Calculated properties

Within a learned potential, on a structure that the potential relaxed and DFT didn't, Fe3Ti5C (P4/mmm) is found to have an equilibrium volume V_0 from ML force field relaxation only (no DFT relaxation) of 12.92 A^3/atom, an E_f (MLIP energy and geometry, not DFT-relaxed) of -0.385 eV atom⁻¹ and a ML-potential decomposition energy (negative if stable, structure relaxed by the potential and not by DFT) of 50 meV atom⁻¹. Be11C4N2 (P6_3/mmc) was studied in a learned potential, on a structure that the potential relaxed and DFT didn't, where its equilibrium volume V_0 from ML force field relaxation only (no DFT relaxation) equals 6.92 A^3/atom, its E_f (MLIP energy and geometry, not DFT-relaxed) equals -0.420 eV atom⁻¹ and its ML-potential decomposition energy (negative if stable, structure relaxed by the potential and not by DFT) equals 188 meV atom⁻¹. TcReNaKO6 (F-43m) was studied in a learned potential, on a structure that the potential relaxed and DFT didn't, where its equilibrium volume V_0 from ML force field relaxation only (no DFT relaxation) equals 11.46 A^3/atom, its E_f (MLIP energy and geometry, not DFT-relaxed) equals -1.764 eV atom⁻¹ and its ML-potential decomposition energy (negative if stable, structure relaxed by the potential and not by DFT) equals 50 meV atom⁻¹. Within a learned potential, on a structure that the potential relaxed and DFT didn't, NaNb4B6S2 (P-3m1) is found to have an equilibrium volume V_0 from ML force field relaxation only (no DFT relaxation) of 11.41 A^3/atom, an E_f (MLIP energy and geometry, not DFT-relaxed) of -0.912 eV atom⁻¹ and a ML-potential decomposition energy (negative if stable, structure relaxed by the potential and not by DFT) of 54 meV atom⁻¹. Sc2FeNi4AlB2 (P4/mbm) was studied in a learned potential, on a structure that the potential relaxed and DFT didn't, where its equilibrium volume V_0 from ML force field relaxation only (no DFT relaxation) equals 11.47 A^3/atom, its E_f (MLIP energy and geometry, not DFT-relaxed) equals -0.554 eV atom⁻¹ and its ML-potential decomposition energy (negative if stable, structure relaxed by the potential and not by DFT) equals 35 meV atom⁻¹. Ta2WCo5B2 (C2/m) was studied in a learned potential, on a structure that the potential relaxed and DFT didn't, where its equilibrium volume V_0 from ML force field relaxation only (no DFT relaxation) equals 11.21 A^3/atom, its E_f (MLIP energy and geometry, not DFT-relaxed) equals -0.274 eV atom⁻¹ and its ML-potential decomposition energy (negative if stable, structure relaxed by the potential and not by DFT) equals 101 meV atom⁻¹. Within a learned potential, on a structure that the potential relaxed and DFT didn't, PtB (I41md) is found to have an equilibrium volume V_0 from ML force field relaxation only (no DFT relaxation) of 11.01 A^3/atom, an E_f (MLIP energy and geometry, not DFT-relaxed) of 0.112 eV atom⁻¹ and a ML-potential decomposition energy (negative if stable, structure relaxed by the potential and not by DFT) of 263 meV atom⁻¹. Measurements on PtB (P63/mmc) find a volume of 9.91 Å³/atom (diffraction). CuO (Pbam) was studied in a learned potential, on a structure that the potential relaxed and DFT didn't, where its equilibrium volume V_0 from ML force field relaxation only (no DFT relaxation) equals 10.24 A^3/atom, its E_f (MLIP energy and geometry, not DFT-relaxed) equals -0.730 eV atom⁻¹ and its ML-potential decomposition energy (negative if stable, structure relaxed by the potential and not by DFT) equals 34 meV atom⁻¹. When CuO (C2/c) is measured, the volume is 10.13 Å³/atom (diffraction). When CuO (tenorite, C2/c) is measured, the formation enthalpy is -156.1 kJ/mol (298.15 K).